Simulation summary

Within GGA-PBE, O_i⁰ in silicon (Si) [#141] (under +1% of biaxial strain in the (001) plane, 32-atom cell) is found to have a calculated widest gap in the density of states around E_F of 0.545 eV and a calculated energy gap between occupied and unoccupied states of 0.545 eV. As measured, undoped Si (diamond cubic, Fd-3m) has a band gap of 1.12 eV (300 K, absorptance spectroscopy with Tauc analysis).